First-principles data

## FeCo5Al6 (Cmmm), (010) facet, 18.0-Å-thick slab
r2SCAN-L results
mean density of states in a window of roughly ±0.2 eV centred on E_F: 0.450 states/eV per atom

## Ti2InN, (11-20) slab, ~9 Å thick, indexed on the ordered crystal's axes
HSE06 results
WF: 3.59 eV

## Co4Ga3Al (P4/mmm)
HISS results
mean density of states in a window of roughly ±0.2 eV centred on E_F: 0.226 states/eV per atom

## K5CoSeO2 (P4/mmm), neutral selenium monovacancy, 36-atom simulation cell
EV93 results
total spin magnetic moment of the cell: 8 μB
maximum atom-resolved spin moment: 1.820 μB

## Ti4RhPd (P4/mmm), (101) surface, 11.6 Å film
r²SCAN results
WF: 3.25 eV

## In3Al3P5Sb (P3m1), germanium substituting for aluminum (site 2 of 3), on 1 of 12 sublattice sites
HSE06 results
remark: doubtful: it includes the strain energy of another functional's geometry
energy of substitution: 1.98 eV

## ZrTa2NbN4 (P4mm)
PET-MAD-S 1.6 (machine-learned potential) results
average volume per atom: 11.0 A^3/atom

## Y2ScRh3 (P4/mmm), (110) facet, 9.3-Å-thick slab
r²SCAN results
surface formation energy: 1.44 J m-2

## SrCaAg2As2 (P-3m1), (11-20) facet, 8.9-Å-thick slab
HSE06 results
EA: 3.18 eV

## Mo2RuAl5 (P4/mmm), silver substituting for ruthenium, on 1 of 4 sublattice sites
PBEsol results
mean density of states in a window of roughly ±0.4 eV centred on E_F: 0.634 states/eV per atom

## Ru2Co5 (R-3m)
PET-OMat-S (machine-learned potential) results
average volume per atom: 12.0 A^3/atom

## NbNi (P4/mmm), (110) facet, 5.7-Å-thick slab
HISS+SOC results
mean density of states in a window of roughly ±0.2 eV centred on E_F: 0.783 states/eV per atom

## α-PbO2-type SnO2, cadmium substituting for tin, on 1 of 8 sublattice sites
BLYP results
computed width of the largest electronic gap close to E_F: 0.986 eV
computed HOMO-LUMO energy gap ΔE_HL: 0.000 eV
expt.: SnO2 (Pbcn): band gap = 3.74 eV (film, optical transmission)

## Ti5Ge3O (P63/mcm), manganese substituting for titanium (8-fold site), on 1 of 20 sublattice sites
PBEsol+DMFT results
largest persistent d-electron local moment in the paramagnet: 0.975 μB
largest instantaneous d-shell magnetic moment: 2.223 μB

## Ti4NbCN4 (R3m), neutral nitrogen monovacancy (site 2 of 4), 40-atom simulation cell
r²SCAN results
average outward displacement of the defect's nearest neighbors: 0.063 Å
greatest distance moved by any host atom: 0.103 Å

## Mo2RuTe4 (P-1), (001) facet, 14.1-Å-thick slab
LAK results
EA: 4.58 eV

## Sn2HgBi2 (P4/mbm)
vdW-DF-cx results
lowest zone-center optical phonon frequency (negative if imaginary): -33.70 cm⁻¹

## Au5Zn4Ge (P4/mmm)
PBEsol results
remark: without LO-TO splitting
highest phonon wavenumber at q = 0 (without LO–TO splitting): 164 cm⁻¹

## ScTaO4 (Pmn21), fluorine substituting for oxygen (site 2 of 4), on 1 of 16 sublattice sites
r²SCAN results
a-axis lattice constant: 3.931 Å
unit-cell parameter b: 6.363 Å
lattice parameter c: 9.406 Å
mean dopant–neighbour distance over the 2 closest atoms: 2.042 Å
ΔV_atom/V_atom: 0.700 %

## YVO3 (Pnma), (100) surface, 8.4 Å film
PBEsol results
surface formation energy: 1.47 J m-2

## SrAl12 (I4/mmm)
HSE06 results
mean density of states in a window of roughly ±0.4 eV centred on E_F: 0.367 states/eV per atom

## RbBrF2 (R-3m)
r2SCAN+D3(BJ) results
computed energy band gap: 3.42 eV

## BaAgGaGe2 (I-4m2), (100) facet, 4.6-Å-thick slab
r²SCAN results
mean nearest-neighbour distance: 2.727 Å
height difference between the highest and lowest nuclei in the film: 2.528 Å
shortest nearest-neighbor distance: 2.519 Å

## Ca2TaIr4Si3 (P-4m2), neutral silicon monovacancy (4-fold site), relative to the pure elements, supercell of 30 atoms
TM results
remark: doubtful: it includes the strain energy of another functional's geometry
ΔE_f: 3.32 eV